First-principles data

AgNi2AlO4 (I-42m, tetragonal), (110) biaxial strain, ε = +2.4%
functional: GGA-PBEsol
cell volume per atom: 11.7 A^3/atom

NaAgC2 (P4/mmm, tetragonal)
functional: MACE-MPA-0 (machine-learned potential)
cell volume per atom: 19.6 A^3/atom

NaLiZnSeS (Cm, monoclinic)
functional: PET-OMAD-S+D3(BJ) (machine-learned potential)
cell volume per atom: 18.2 A^3/atom

Ba2CdIn (Fm-3m)
functional: GGA-PBEsol
cell volume per atom: 36.0 A^3/atom

alpha-TeO2 (P41212), +2.4% uniaxial strain along [100]
functional: r²SCAN+rVV10
cell volume per atom: 14.5 A^3/atom
observed: unstrained TeO2 (P41212): volume = 14.70 Å³/atom (diffraction)

In4P3Sb (Amm2, orthorhombic), (100) biaxial strain, ε = +0.75%
functional: GFN1-xTB (tight binding)
cell volume per atom: 28.4 A^3/atom

AuIn2 (I4/mcm, tetragonal)
functional: GGA-PBEsol
cell volume per atom: 21.7 A^3/atom
observed: AuIn2 (Fm-3m): volume = 22.91 Å³/atom (diffraction)

SrIrGe2 (R-3m, rhombohedral)
functional: LDA
cell volume per atom: 20.3 A^3/atom

HfTi3Ru2Pt2Sb4 (C2)
functional: HSE
cell volume per atom: 19.5 A^3/atom

Ba2Sr2In3GaAl4 (I4mm, tetragonal)
functional: r²SCAN
cell volume per atom: 29.2 A^3/atom

Lu3GaSiGe3O14 (C2/m, monoclinic)
functional: GGA-PBEsol
cell volume per atom: 10.2 A^3/atom

CaNb2Ir2 (I4/mmm)
functional: rSCAN
cell volume per atom: 20.6 A^3/atom